- rock-salt NaCl (space group Fm-3m): HSE06@PBE theoretical VBM–CBM gap 6.47 eV [experiment: band gap 8.75 eV (rock salt, mostly low-temperature values)]
- bcc vanadium: revPBE volume 13.8 Å³ per atom [experiment: volume 13.78 Å³/atom (diffraction)]
- hexagonal CdSiTe2 (space group P-6m2): rev-vdW-DF2 E_f 0.10 eV atom⁻¹
- zirconium carbosulfide MAX phase (space group P6_3/mmc), biaxially strained by +2.4% in the (11-20) plane: GGA-PBE theoretical VBM–CBM gap 0.00 eV [experiment: unstrained Zr2CS (211 MAX phase, hexagonal, P63/mmc): band gap 0 eV (metallic, no gap)]